monoclinic C₄HN₅ in #14 by HSE06+D3(BJ) => calculated smallest valence-to-conduction band gap at the same k-point 5.161 eV, hole conductivity effective mass (directional harmonic mean) 4.729 m0
tetragonal LiYO₂ in #129 by HSE06 => calculated smallest valence-to-conduction band gap at the same k-point 2.967 eV
hexagonal InGaS₃ in #169 by B1WC => calculated smallest valence-to-conduction band gap at the same k-point 3.168 eV [lab value: band gap 2.73 eV (imaging spectroscopic ellipsometry)]
tetragonal Be₈CoIrAl₂ in #115 by LDA => calculated smallest valence-to-conduction band gap at the same k-point 0.642 eV
cubic rubidium hexafluoroscandate in #225 by HSE06 => calculated smallest valence-to-conduction band gap at the same k-point 8.191 eV, median optical transition energy 18.15 eV
orthorhombic ordered BeHg₀.₅Zn₀.₅Se₀.₅Te₁.₅ in #25 by HSE06 => calculated smallest valence-to-conduction band gap at the same k-point 1.989 eV
2H-zinc sulfide by GW (G0W0 from LDA) => calculated smallest valence-to-conduction band gap at the same k-point 3.458 eV [lab value: band gap 3.91 eV (2H, 2 K, gap at Gamma)]
monoclinic In₅GaSe₆ in #8, biaxially strained by -1% in the (001) plane by rev-vdW-DF2 => calculated smallest valence-to-conduction band gap at the same k-point 0.355 eV
La2GeCl2 in R-3m by B3PW91 => calculated smallest valence-to-conduction band gap at the same k-point 1.411 eV
rhombohedral B₇As₃Sb₄ in #146 by HSEsol => calculated smallest valence-to-conduction band gap at the same k-point 2.615 eV
orthorhombic Mg₂Pb₃S₃Se₂ in #44, at a pressure of 8 GPa by HSE06 => calculated smallest valence-to-conduction band gap at the same k-point 0.919 eV
trigonal ordered Hf₀.₅Zr₀.₅SnSe₄ in #156 by LDA+SOC (remark: doubtful: the gap is so narrow that the bands may be crossed or inverted) => calculated smallest valence-to-conduction band gap at the same k-point 0.846 eV